r2SCAN meta-GGA run on tetragonal LiPt2In (I4/mmm) finished: bulk modulus K = 150 GPa
r2SCAN meta-GGA run on hexagonal OsNb4N3H2 (P-6m2) finished: bulk modulus K = 313 GPa
r2SCAN+rVV10 run on TlAgCdSe2 (P21/m) finished: bulk modulus K = 39 GPa
DFT (PBE) run on hexagonal Hf2BTe (P63/mmc) finished: bulk modulus K = 123 GPa
r2SCAN meta-GGA run on orthorhombic IrCuB (Fdd2) finished: bulk modulus K = 202 GPa
DFT (PBE) run on tetragonal Cr2RuO6 (P42/mnm) finished: bulk modulus K = 223 GPa
r2SCAN meta-GGA run on orthorhombic WFeSi (Pnma), spin polarization neglected finished: bulk modulus K = 291 GPa
DFT (PBE) run on rhombohedral Sc2SnS (R-3m) finished: bulk modulus K = 79 GPa
DFT (PBE) run on hexagonal HfRe2 (P63/mmc) finished: bulk modulus K = 261 GPa
r2SCAN meta-GGA run on A15 Nb3Al (Pm-3n) finished: bulk modulus K = 168 GPa [measured: bulk modulus = 177 GPa (powder)]
r2SCAN meta-GGA run on cubic Laves phase HfW2 finished: bulk modulus K = 232 GPa
r2SCAN+rVV10 run on orthorhombic Al2O2ClF (Pmmn) finished: bulk modulus K = 68 GPa